Measurements on bulk BiSbSe2Te (phase not stated) find a band gap of 0.3 eV (single crystal, approximate, bulk gap of topological insulator). Within HSEsol, a sheet of BiSbSe2Te (C2/m) (2 layers) is found to have a calculated band gap of 0.83 eV.

Within PBE+D3(BJ), a 2D form of Ga3SeS2 (C2/m, No. 12) (2L) is found to have a mean nearest-neighbour (NN) spacing of 2.368 Å, a thickness between the outermost atoms of 12.73 Å and an average interlayer distance d of 7.804 Å.

The (110) surface of VCoSi (F-43m) (15.3 Å film) was studied in PBE, where its mean nearest-neighbour (NN) spacing equals 2.306 Å, its vertical distance between the film's topmost and bottommost nuclei equals 13.33 Å and its shortest nearest-neighbor distance equals 2.250 Å.

Within r2SCAN, Sn substituting for In (site 1 of 2) in In3GaAl2Sb6 (P-4m2) (1 in 6) (remark: doubtful) is found to have a substitution energy of 1.09 eV.

Within HSE06@PBE, the (001) surface plane of K2NiF4-type barium orthoplumbate (film thickness 6.7 Å) is found to have an IP of 4.77 eV.

Within HSE06@PBE, the (100) surface plane of Al3As2Sb (Imm2, No. 44) (film thickness 8.3 Å) is found to have a calculated min. direct gap of 1.923 eV.

Within PBE, Ta substituting for Re in cubic ReO3 (Pm-3m) (25% Ta) is found to have a unit cell dimension a of 3.827 Å and a ⟨d⟩ from the doped site to its 6 NNs of 1.964 Å.

Within PBE, the (110) surface plane of K2ClBr (P4/mmm, No. 123) (film thickness 9.8 Å) is found to have a mean nearest-neighbour (NN) spacing of 3.221 Å, a vertical distance between the film's topmost and bottommost nuclei of 6.765 Å and a shortest nearest-neighbor distance of 3.141 Å.

Experiment gives GdN (Fm-3m) an ordered moment of 7 μB (film, 79.4 nm, for Gd, SQUID saturation magnetisation). GdN (Fm-3m) was studied in PBEsol, where its near-Fermi-level density of states (DOS, window half-width ≈ 0.2 eV) equals 0.059 states/eV per atom, its spin polarization near the Fermi level equals 72.41 % and its largest local spin magnetic moment μ_spin equals 6.810 μ_B.

Within SevenNet-l3i5 (machine-learned potential), InYSi2O7 (C2, No. 5) is found to have a ΔH_f of -2.73 eV per atom.

Within PET-OMat-S (machine-learned potential), a 2D form of SnGeSe4 (C2/m, No. 12) (layer number N = 1) (remark: doubtful: it includes the strain energy of another functional's geometry) is found to have a ΔH_f of -0.21 eV per atom.

Within PBEsol, the (11-20) surface plane of Cd2SrPSb (P3m1, No. 156) (film thickness 9.0 Å) is found to have an IP of 4.07 eV.

Within EAM (force field), PdAu (Pm-3m) is found to have a V/N of 16.1 A^3/atom.

A neutral tin monovacancy (next to 3 S and 3 Se) in Sn3SSeTe (P3m1, No. 156) (24-atom cell, μ_i = μ_i(pure element)) was studied in PET-OMat-S (machine-learned potential), where its defect formation energy equals 0.62 eV.

Experiment gives bulk SiC (cubic, F-43m) a smallest direct gap of 6.0 eV (300 K). The (110) surface of 3C-SiC (F-43m) (9.3 Å film, hydrogen-capped) was studied in LDA, where its calculated min. direct gap equals 1.962 eV.

In experiments on Na6MnCl8 (Fm-3m), a = 11.227 Å (diffraction). Within PBEsol, Na6MnCl8 (Fm-3m) is found to have a unit cell dimension a of 11.15 Å.

The (110) surface of zinc-blende BP (F-43m) (20.8 Å film) was studied in r2SCAN+D3(BJ) (remark: doubtful: it includes the strain energy of another functional's geometry), where its surface energy σ equals 2.36 J/m^2.

A substitutional carbon impurity at the nitrogen site (site 3 of 16) in Si9Ge3N16 (P1, No. 1) (1 of 16 replaced) was studied in MACE-MPA-0 (machine-learned potential), where its substitution energy equals 2.70 eV.

Within PBEsol, a substitutional mercury impurity at the aluminum site (site 1 of 5) in Al5As4Sb (R3m, No. 160) (1 of 20 replaced) (remark: doubtful: the moment doesn't fit the electron count, so bands are partly filled on this k-mesh) is found to have a total magnetization of the cell of 0.550 μ_B and a largest local spin magnetic moment μ_spin of 0.046 μ_B.

Within PBEsol, HfZrTi2O8 (Pm) is found to have a crystal density of 3.717 g cm⁻³, a mean nearest-neighbour (NN) spacing of 1.893 Å, a unit cell dimension a of 6.131 Å, a lattice parameter b of 3.851 Å, a unit cell dimension c of 9.336 Å and a lattice angle β of the conventional cell of 90.03 degrees.

A substitutional aluminum impurity at the silicon site (3-fold site) in Si2CGe (Pmn21, No. 31) (6.25% Al substitution) was studied in PBEsol, where its near-Fermi-level density of states (DOS, window half-width ≈ 0.4 eV) equals 0.113 states/eV per atom.

In the lab, HfO2 (P21/c) shows a volume of 11.53 Å³/atom (diffraction). rutile hafnia was studied in MACE-MPA-0+D3(BJ) (machine-learned potential), where its V/N equals 12.6 A^3/atom.

Fe3Ni intermetallic (Fm-3m, No. 225) was studied in PBEsol, where its V/N equals 11.1 A^3/atom.

Ga4Sb3As (P-43m, No. 215) was studied in PBE, where its V/N equals 28.4 A^3/atom.

PbAs2O6 (P-31m) was studied in HSE06, where its calculated band gap equals 3.38 eV.

Within HSE06@PBE, the (0001) surface of rhombohedral LaOF (R-3m) (13.4 Å film) is found to have an IP of 6.72 eV.

The (010) surface plane of SnGeSb2Te5 (Cm, No. 8) (film thickness 9.3 Å) was studied in r2SCAN (remark: doubtful: it includes the strain energy of another functional's geometry), where its surface energy σ equals 0.22 J/m^2.

The (11-20) surface plane of yttrium silver fluoride (YAgF4) (R-3m, No. 166) (film thickness 4.0 Å) was studied in PBE, where its surface energy σ equals 0.23 J/m^2.

The (010) surface plane of Al2GaP2As (Imm2, No. 44) (film thickness 5.9 Å) was studied in PET-OMAD-S (machine-learned potential), where its surface energy σ equals 0.92 J/m^2.

Within PBE, a (11-20) film of LiPt (about 8 Å thick) is found to have a unit cell dimension a of 4.239 Å, a lattice parameter b of 4.770 Å, a mean nearest-neighbour (NN) spacing of 2.609 Å and a thickness between the outermost atoms of 7.646 Å.

Within r2SCAN+rVV10, the (110) surface plane of yttrium scandium nitride (YScN2) (P4/mmm, No. 123) (film thickness 11.8 Å) is found to have an IP of 3.42 eV.

The (10-11) surface plane of tin triphosphide (R-3m, No. 166) (film thickness 10.9 Å) was studied in PBE+D3 (remark: doubtful: it includes the strain energy of another functional's geometry), where its surface energy σ equals 0.60 J/m^2.